Simulation summary

* wurtzite AlN with Zn on 8.33% of the cation sites and Si on 8.33% of the cation sites, (0001) film at -3% biaxial strain, one quasi-random Al40Zn4Si4N48 cell: r²SCAN+rVV10 (remark: not checked against measurements) unit-cell edge length a 3.008 Å, lattice parameter c 5.069 Å
* TiO2 in the rutile structure with Ti partially replaced by Mg and Ta (2 and 4, respectively, in 12 formula units), lowest arrangement found, stress-free, space group Cmmm, the ideal rutile cell's axes a ≤ b: r²SCAN+rVV10 (remark: not checked against measurements) unit-cell edge length a 4.640 Å, unit-cell edge length b 4.640 Å, c 3.020 Å, V/Z 32.51 Å3
* AlB2-type BaGa2 (space group P6/mmm): DFT (PBEsol) lattice parameter along the a axis 4.375 Å, c 5.028 Å [observed: a = 4.432, c = 5.082 Å (Guinier powder XRD)]
* NiSi (nickel monosilicide) (space group Pmmn), axes labelled in order of increasing length, a to c: RPBE lattice parameter along the a axis 3.045 Å, cell parameter along the b axis 3.308 Å, c 4.744 Å [observed: a = 3.021 Å (synchrotron powder XRD, on the paper's own axes)]